Crystal & Space group & System & Method & Remark & Result & experiment \\
\hline
wurtzite beryllium sulphide & - & - & GW (G0W0@PBE) & - & calculated smallest direct gap 6.654 eV & - \\
orthorhombic aluminium tantalate (AlTaO$_4$) & Cmc2$_1$ & pressure: 10 GPa & r²SCAN & - & average volume per atom 11.2 A^3/atom & AlTaO4 (C2/m) at ambient pressure: volume = 11.73 Å³/atom (diffraction) \\
orthorhombic TaZr$_2$HfSi$_4$ & Pmmm & - & r²SCAN & doubtful: it includes the strain energy of another functional's geometry & formation energy per atom -0.43 eV per atom & - \\
rhombohedral FeMn$_3$Ge$_4$ & R3 & pressure: 6 GPa & PBE & - & cell parameter a 6.630 Å; cell parameter along the c axis 8.090 Å; theoretical density 8.268 g cm⁻³; average distance from each atom to its closest neighbor 2.386 Å; d$_{min}$(Mn–first shell) 2.396 Å; longest Mn–X distance (X = first-shell neighbor) 2.887 Å & - \\
monoclinic CaCdMg$_2$Se$_4$ & Cm & - & PBE+D3 & - & m$_e$* 0.19 m0 & - \\
zinc-blende ZnS & F-43m & - & r²SCAN & - & average volume per atom 19.4 A^3/atom & volume = 19.09 Å³/atom (diffraction) \\
BaSrHf2O6 & P4/mmm & +1% uniaxial strain along [110] & PBE & - & strain energy E$_s$ 1.001 meV per atom; uniaxial stress (tension positive) 2.313 GPa & - \\
orthorhombic Ni$_2$FeMn & Pmmm & - & RPBE & - & magnetization M 1.89 μ_B/atom & - \\
orthorhombic Mg$_2$Cd$_2$S$_3$Se & Pmm2 & - & MS2 & doubtful: it includes the strain energy of another functional's geometry & formation energy per atom -1.04 eV per atom & - \\
hexagonal AlTi$_4$C$_2$As & P$\bar{6}$m2 & - & MACE-MPA-0 (machine-learned potential) & - & average volume per atom 13.5 A^3/atom & - \\
tetragonal Al$_3$GaP$_2$Sb$_2$ & P$\bar{4}$m2 & +3% biaxial strain parallel to (001) & PBE & - & m$_e$* 0.14 m0 & - \\
tetragonal PbCdO$_2$ & P4mm & - & vdW-DF-C09 & - & average volume per atom 16.7 A^3/atom & - \\
orthorhombic Sn$_2$CuAg$_5$ & Pmm2 & uniaxial [100] strain of +1.5% & MACE-MPA-0 (machine-learned potential) & - & average volume per atom 18.7 A^3/atom & - \\
trigonal PtVSSe$_3$ & P3m1 & sheared by +3% between the [1$\bar{1}$00] and [0001] axes & PBE+D3(BJ) & - & electronic density of states near the Fermi level (within about 0.2 eV) 0.462 states/eV per atom; electron spin polarization in an energy window around E$_F$ 76.66 %; largest on-site spin moment 1.265 μ_B; strain energy E$_s$ 1.492 meV per atom; shear stress σ$_s$ 0.784 GPa & - \\
Ni3SO6 & R3 & spins ferromagnetic & r²SCAN & - & magnetization M 0.60 μ_B/atom & - \\
cubic Fe$_4$TaCa & F$\bar{4}$3m & - & rev-vdW-DF2 & - & electronic density of states near the Fermi level (within about 0.2 eV) 0.801 states/eV per atom; electron spin polarization in an energy window around E$_F$ 15.25 %; largest on-site spin moment 1.682 μ_B & - \\